compound; space group; system; method; remark; work function [eV]; lab value
rock-salt YSb; #225; (001) facet, t_film = 12.2 Å; DFT-PBEsol; -; 4.2; -
MoSi; #198; (001) facet, t_film = 9.7 Å; DFT-PBEsol; -; 4.2; -
AgF₂; #14; 2D slab, 1 layer thick; DFT (LDA); -; 7.5; -
RuNiAl2; P4/mmm; (110) surface, 8.4 Å film; DFT-PBEsol; -; 4.9; -
AgTa; #129; (001) facet, t_film = 6.0 Å; DFT (r2SCAN); -; 4.8; -
MnSb; -; slab model of the (112̄0) surface, ~8 Å thick; DFT-PBE; -; 4.3; -
Mg2Zn; -; (001) film, about 14 Å thick, with Ag for the outermost Mg; DFT-PBEsol; -; 4.2; -
NbSe₂; -; neutral niobium monovacancy (VNb) in a sheet, 36-atom simulation cell; DFT-PBEsol; -; 5.1; -
TaSi₂; #139; (001) facet, t_film = 12.2 Å; RPBE; -; 4.1; TaSi2 (P6222): work function = 4.71 eV (298 K)
HgNa; -; slab model of the (001) surface, about 8 Å thick, with lead in place of the outermost mercury; DFT (r2SCAN); -; 3.4; -
TiHfGe₂Si₂; #22; (110) facet, t_film = 8.6 Å; DFT (LDA); -; 4.3; -
HfTa2Si6; -; (001) film, about 13 Å thick ({0001} on the underlying hexagonal axes), with Pt for the outermost Si; DFT-PBEsol; -; 4.9; -
Ir₂MoZrSi₂; #26; (010) facet, t_film = 7.2 Å; r²SCAN+rVV10; -; 4.0; -
Ta₂AsP; #44; (100) facet, t_film = 5.0 Å; DFT-PBE; -; 4.8; -
TiS₂; -; arsenic on the sulfur site (AsS) in a sheet, substituted fraction x = 1/24; DFT-PBE; -; 6.0; -
WMo2Si6; C222; (001) surface, 13.2 Å film; DFT (LDA); -; 4.3; -
AgCoAl; I4mm; (100) surface, 5.8 Å film; DFT (r2SCAN); -; 4.1; -
Cu2Al3; C2/m; (010) surface, 4.4 Å film; DFT-PBEsol; -; 4.1; -
CoPt2Ni; Pmmm; (110) surface, 4.4 Å film; DFT (r2SCAN); -; 5.2; -
PdSr₂O₃; -; slab model of the (001) surface, about 13 Å thick, with lead in place of the outermost strontium; optB88-vdW; -; 3.7; -
Al₂RuN₃; #59; (010) facet, t_film = 8.3 Å; DFT-PBEsol; -; 4.0; -
Pt₂CoFe; #47; (110) facet, t_film = 8.8 Å; DFT-PBE; -; 5.2; -
dhcp Co; #194; (0001) facet, t_film = 13.9 Å; DFT (r2SCAN); -; 5.1; Co (hcp, P63/mmc): work function = 5.1 eV ((0001) face, 300 K, photoemission)
MoTi₃N₂; #44; (010) facet, t_film = 4.1 Å; optB88-vdW; -; 3.4; -
MnSe; Fm-3m; (001) surface, 13.1 Å film; RPBE; not the ground state; 3.8; -
ScLa₃; #44; (100) facet, t_film = 3.6 Å; DFT (r2SCAN); -; 2.6; -
RuAl2; I4/mmm; (100) surface, 15.6 Å film; hybrid DFT (HSE06); -; 4.2; -
ZrNiP₂; #129; (100) facet, t_film = 3.6 Å; AM05; -; 4.2; -
Ta₂ZrC₃; #164; (101̄0) facet, t_film = 5.5 Å; DFT-PBE; -; 4.5; -
CuBa₂O₃; #71; (100) facet, t_film = 7.6 Å; DFT-PBEsol; -; 1.9; -
trigonal BaSi2; P-3m1; (11-20) surface, 10.2 Å film; DFT-PBE; -; 3.0; -
TaNbN; P3m1; (11-20) surface, 6.2 Å film; DFT-PBEsol; -; 3.7; -